* Cu2GeSSe2 [Cmc21]: PET-MAD-S 1.6 (machine-learned potential) (remark: without LO-TO splitting) highest Γ-point phonon frequency 311 1/cm
* YTaN2O [Fmmm]: HSE computed band gap Eg 1.8 eV [experiment: YTaN2O (alloy, Pnma): band gap = 2.1 eV (diffuse reflectance)]
* Sn2BiTeSe3 [C2]: r²SCAN ρ 6.250 g/cm³, average distance from each atom to its closest neighbor 2.812 Å, a 14.30 Å, b 8.207 Å, unit cell dimension c 10.20 Å, angle β between the conventional lattice vectors a and c 133.9 °
* C8H8BrNSe2 [P21]: rVV10 (remark: doubtful) hole effective mass (harmonic mean over directions) 4.308 mₑ
* δ′-niobium nitride, -1.5% uniaxial strain along [11-20]: r²SCAN DOS within ~0.2 eV of EF 0.173 states/eV per atom, average Fermi velocity 4.546 10⁵ m/s, E(ε) − E(0) 3.908 meV per atom, uniaxial stress σ (positive in tension) -7.991 GPa
* ScGaAl2O6 [P-3m1]: DFT-LDA mean atomic volume 10 Å³/atom
* Sr3Ru2Se7 [I4/mmm]: PBEsol+SOC computed band gap Eg 0.0 eV
* BaAuSn [Pnma]: SG4 mean atomic volume 27 Å³/atom
* Ti5SSe8Te [P3m1]: PET-MAD-S 1.6 (machine-learned potential) (remark: doubtful: it includes the strain energy of another functional's geometry) ΔHf -1.3 eV atom⁻¹
* Nb6GaCo [Pm-3]: SCAN (remark: doubtful: it includes the strain energy of another functional's geometry) ΔHf -0.1 eV atom⁻¹
* Ti3WCoAl5 [P4mm]: GGA-PBEsol ΔHf -0.3 eV atom⁻¹
* C3H6N8 [P-1], at 2 GPa: BEEF-vdW mean atomic volume 9 Å³/atom [experiment: C3H6N8 (P-1) at ambient pressure: volume = 8.57 Å³/atom (150 K, diffraction)]
* Ba2AgAl [R3m]: HISS DOS within ~0.2 eV of EF 0.556 states/eV per atom, average Fermi velocity 3.501 10⁵ m/s
* NbRh2Zn [I4/mmm], +1.8% shear strain between [001] and [110]: GGA-PBEsol DOS within ~0.2 eV of EF 0.381 states/eV per atom, average Fermi velocity 5.667 10⁵ m/s, E(ε) − E(0) 1.605 meV per atom, shearing stress 1.977 GPa
* Y2Mn3CoSn4 [P-4m2]: PBEsol+DMFT max. long-lived d moment (PM state) 3.611 Bohr magnetons, largest unscreened (instantaneous) d-shell local moment 3.738 Bohr magnetons
* Ti3Pt12Cu [P4/mmm]: SevenNet-0 (machine-learned potential) stiffness matrix element C44 60.36 GPa, polycrystalline Poisson's ratio ν (Hill average) 0.393, polycrystalline longitudinal sound velocity 4.149 km s⁻¹, isotropic aggregate VS 1.740 km s⁻¹, elastic Debye temperature θD 235.9 K
* lanthanum titanium trioxide [Imma]: r²SCAN elastic Debye temperature θD 434.2 K
* LiMoPO [Pmma]: OFR2 (remark: doubtful: the cell isn't fully relaxed) mean atomic volume 14 Å³/atom
* V4IrNi3 [R-3m]: MACE-MPA-0 (machine-learned potential) min. optical phonon freq. at Γ (imag. as negative) -68.60 1/cm
* C12H8AgN5O3 [C2], at 2 GPa: r2SCAN+D3(BJ)-ATM CBM effective mass 2.01 mₑ
* Sr2Pd2Ag [Immm]: HSE mean atomic volume 25 Å³/atom
* CuV2O6 [P-1], -1.6% biaxial strain in the (001) plane: PET-OMat-S (machine-learned potential) E(ε) − E(0) 2.095 meV per atom, average in-plane normal stress (+ tensile, − compressive) -1.518 GPa
* BaSrTi2O6 [Pmm2]: SevenNet-l3i5+D3(BJ) (machine-learned potential) ΔHf -3.2 eV atom⁻¹
* Nb3B4 [Immm]: LAK DOS within ~0.2 eV of EF 0.271 states/eV per atom